| crystal | symmetry | experiment | functional | remark | result |
|---|---|---|---|---|---|
| B1 hafnium(III) nitride | - | shear modulus = 141 GPa (isotropic average), Young's modulus = 464 GPa (NaCl type), C11 = 679 GPa (rock salt), C12 = 119 GPa (rock salt), C44 = 150 GPa (295 K, neutron scattering), Poisson's ratio = 0.25 (cubic) | CHGNet 0.3.0 (machine-learned potential) | - | Hill shear modulus 45.01 GPa; VRH Young's modulus 127.3 GPa; elastic tensor component C$_{11}$ 324.8 GPa; elastic tensor component C$_{12}$ 210.0 GPa; elastic tensor component C$_{44}$ 38.22 GPa; ν$_{H}$ 0.414 |
| chalcopyrite CdGeAs2 | I-42d | shear modulus = 29.5 GPa, Young's modulus = 74 GPa, C11 = 94.5 GPa (chalcopyrite, single crystal, 290 K, ultrasonic wave velocity), C12 = 59.6 GPa (chalcopyrite, single crystal, 290 K, ultrasonic wave velocity), C13 = 59.6 GPa (single crystal), C33 = 83.4 GPa (chalcopyrite, single crystal, 290 K, ultrasonic wave velocity) | DFT (PBE) | - | Hill shear modulus 26.88 GPa; VRH Young's modulus 68.97 GPa; elastic tensor component C$_{11}$ 79.92 GPa; elastic tensor component C$_{12}$ 40.35 GPa; elastic tensor component C$_{13}$ 41.31 GPa; elastic tensor component C$_{33}$ 71.41 GPa |
| Ge$_{2}$Sn$_{3}$SiN$_{8}$ | Pm | - | SevenNet-l3i5+D3(BJ) (machine-learned potential) | - | Hill shear modulus 46.01 GPa; VRH Young's modulus 121.1 GPa; maximum zone-centre vibrational frequency of the computational cell 905.8 cm^-1; mixing energy relative to GeSi$_{2}$N$_{4}$ and GeSn$_{2}$N$_{4}$ in the Pm structure 44.02 meV/atom |
| Ga$_{2}$Al$_{3}$As$_{4}$Sb | R3m | - | MACE-MPA-0 (machine-learned potential) | - | Hill shear modulus 30.89 GPa; VRH Young's modulus 80.52 GPa; elastic tensor component C$_{11}$ 117.4 GPa; elastic tensor component C$_{12}$ 47.79 GPa; elastic tensor component C$_{13}$ 39.18 GPa; elastic tensor component C$_{33}$ 126.8 GPa |
| L12 PtAu$_{3}$ | - | - | EAM (force field) | - | Hill shear modulus 9.75 GPa; VRH Young's modulus 28.58 GPa; mixing energy relative to Pt and Au in the Fm$\bar{3}$m structure 24.44 meV/atom; ν$_{H}$ 0.466; polycrystalline P-wave velocity 2.855 km/s; transverse acoustic velocity v$_{T}$ in polycrystalline form 0.718 km/s |
| Pd$_{4}$ZrSi | P$\bar{6}$ | - | PET-OMAD-S (machine-learned potential) | - | Hill shear modulus 37.96 GPa; VRH Young's modulus 106.2 GPa; elastic tensor component C$_{11}$ 240.3 GPa; elastic tensor component C$_{12}$ 166.6 GPa; elastic tensor component C$_{13}$ 151.5 GPa; elastic tensor component C$_{33}$ 180.2 GPa |
| YSc2N3 | Immm | - | SevenNet-0 (machine-learned potential) | - | Hill shear modulus 105.1 GPa; VRH Young's modulus 268.1 GPa; ν$_{H}$ 0.276; polycrystalline P-wave velocity 8.380 km/s; transverse acoustic velocity v$_{T}$ in polycrystalline form 4.662 km/s; θ$_{D}$ from elastic constants 663.5 K |
| Ta$_{2}$VW$_{3}$ | Cmmm | - | PET-MAD-S 1.6 (machine-learned potential) | - | Hill shear modulus 79.33 GPa; VRH Young's modulus 209.7 GPa |
| Ga5AsSb4 | Imm2 | - | MACE-MPA-0 (machine-learned potential) | - | Hill shear modulus 25.97 GPa; VRH Young's modulus 66.23 GPa; ν$_{H}$ 0.275; estimated Vickers hardness (empirical correlation) 3.921 GPa; polycrystalline P-wave velocity 3.976 km/s; transverse acoustic velocity v$_{T}$ in polycrystalline form 2.215 km/s |
| Pb$_{3}$S$_{2}$Se | Imm2 | - | PET-OMAD-S (machine-learned potential) | doubtful | Hill shear modulus 23.83 GPa; VRH Young's modulus 61.89 GPa; ν$_{H}$ 0.299; polycrystalline P-wave velocity 3.232 km/s; transverse acoustic velocity v$_{T}$ in polycrystalline form 1.732 km/s; θ$_{D}$ from elastic constants 192.8 K |
| ordered Mg$_{2}$Si$_{0.25}$Ge$_{0.75}$ | Pm$\bar{3}$m | - | PET-OMat-S (machine-learned potential) | - | Hill shear modulus 40.31 GPa; VRH Young's modulus 97.52 GPa; maximum zone-centre vibrational frequency of the computational cell 314.7 cm^-1; mixing energy relative to Mg$_{2}$Si and Mg$_{2}$Ge in the Fm$\bar{3}$m structure -0.47 meV/atom; ν$_{H}$ 0.209; polycrystalline P-wave velocity 6.266 km/s |
| Be$_{2}$SiGeAs$_{4}$ | I$\bar{4}$ | - | r2SCAN meta-GGA | - | Hill shear modulus 60.64 GPa; VRH Young's modulus 145.7 GPa; maximum zone-centre vibrational frequency of the computational cell 552.9 cm^-1; mixing energy relative to BeGeAs$_{2}$ and BeSiAs$_{2}$ in the I$\bar{4}$2d structure 0.398 meV/atom; ν$_{H}$ 0.201; polycrystalline P-wave velocity 6.020 km/s |
| Ti$_{2}$NbN$_{3}$ | Pmmm | - | PET-OMat-S (machine-learned potential) | - | Hill shear modulus 138.1 GPa; VRH Young's modulus 354.8 GPa; ν$_{H}$ 0.284 |
| GaAlSe$_{3}$ | R3c | - | PET-OMAD-S (machine-learned potential) | - | Hill shear modulus 29.48 GPa; VRH Young's modulus 78.29 GPa; elastic tensor component C$_{11}$ 127.2 GPa; elastic tensor component C$_{12}$ 59.15 GPa; elastic tensor component C$_{13}$ 46.07 GPa; elastic tensor component C$_{33}$ 125.8 GPa |
| SiGeC$_{2}$O$_{8}$ | P1 | - | MACE-MPA-0 (machine-learned potential) | - | Hill shear modulus 30.74 GPa; VRH Young's modulus 78.39 GPa; maximum zone-centre vibrational frequency of the computational cell 1090 cm^-1 |
| CrFeTe$_{2}$ | P$\bar{3}$m1 | - | SevenNet-0 (machine-learned potential) | - | Hill shear modulus 13.89 GPa; VRH Young's modulus 36.34 GPa; elastic tensor component C$_{11}$ 72.53 GPa; elastic tensor component C$_{12}$ 33.76 GPa; elastic tensor component C$_{13}$ 26.95 GPa; elastic tensor component C$_{33}$ 24.89 GPa |
| Al$_{2}$InF$_{9}$ | P$\bar{3}$m1 | - | PET-MAD-S 1.6 (machine-learned potential) | - | Hill shear modulus 57.58 GPa; VRH Young's modulus 148.6 GPa; maximum zone-centre vibrational frequency of the computational cell 754.9 cm^-1; ν$_{H}$ 0.290; polycrystalline P-wave velocity 7.477 km/s; transverse acoustic velocity v$_{T}$ in polycrystalline form 4.066 km/s |
| Ge2SnSiO8 | Immm | - | rigid-ion Morse (force field) | - | Hill shear modulus 140.1 GPa; VRH Young's modulus 355.9 GPa; maximum zone-centre vibrational frequency of the computational cell 1001 cm^-1; mixing energy relative to GeSiO$_{4}$ and GeSnO$_{4}$ in the Cmmm structure 37.56 meV/atom; ν$_{H}$ 0.271; polycrystalline P-wave velocity 8.668 km/s |
| In2PSb | P3m1 | - | PET-OMat-S+D3(BJ) (machine-learned potential) | - | Hill shear modulus 20.38 GPa; VRH Young's modulus 53.71 GPa; elastic tensor component C$_{11}$ 75.57 GPa; elastic tensor component C$_{12}$ 38.00 GPa; elastic tensor component C$_{13}$ 28.36 GPa; elastic tensor component C$_{33}$ 102.6 GPa |
| In2GaAlSb4 | P-42m | - | PET-OMAD-S (machine-learned potential) | - | Hill shear modulus 23.22 GPa; VRH Young's modulus 59.20 GPa; elastic tensor component C$_{11}$ 63.74 GPa; elastic tensor component C$_{12}$ 33.03 GPa; elastic tensor component C$_{13}$ 33.98 GPa; elastic tensor component C$_{33}$ 65.21 GPa |
| K$_{2}$TaNbO$_{6}$ | P4/mmm | - | MACE-MPA-0 (machine-learned potential) | - | Hill shear modulus 107.2 GPa; VRH Young's modulus 265.0 GPa; elastic tensor component C$_{11}$ 303.3 GPa; elastic tensor component C$_{12}$ 125.7 GPa; elastic tensor component C$_{13}$ 72.22 GPa; elastic tensor component C$_{33}$ 356.3 GPa |
| In$_{4}$AlP$_{2}$As$_{3}$ | R3m | - | DFT (PBE) | - | Hill shear modulus 29.16 GPa; VRH Young's modulus 74.42 GPa; elastic tensor component C$_{11}$ 99.01 GPa; elastic tensor component C$_{12}$ 36.14 GPa; elastic tensor component C$_{13}$ 29.86 GPa; elastic tensor component C$_{33}$ 109.3 GPa |
| ordered Mg$_{0.75}$Zn$_{0.25}$O | P$\bar{4}$3m | - | rigid-ion Morse (force field) | - | Hill shear modulus 31.81 GPa; VRH Young's modulus 88.14 GPa; mixing energy relative to ZnO and MgO in the F$\bar{4}$3m structure -0.17 meV/atom |
| Hf2SnSiO8 | I-4m2 | - | MACE-MPA-0 (machine-learned potential) | - | Hill shear modulus 52.58 GPa; VRH Young's modulus 144.9 GPa; maximum zone-centre vibrational frequency of the computational cell 918.2 cm^-1; mixing energy relative to HfSiO$_{4}$ and HfSnO$_{4}$ in the I41/amd structure 23.45 meV/atom; ν$_{H}$ 0.378; polycrystalline P-wave velocity 6.141 km/s |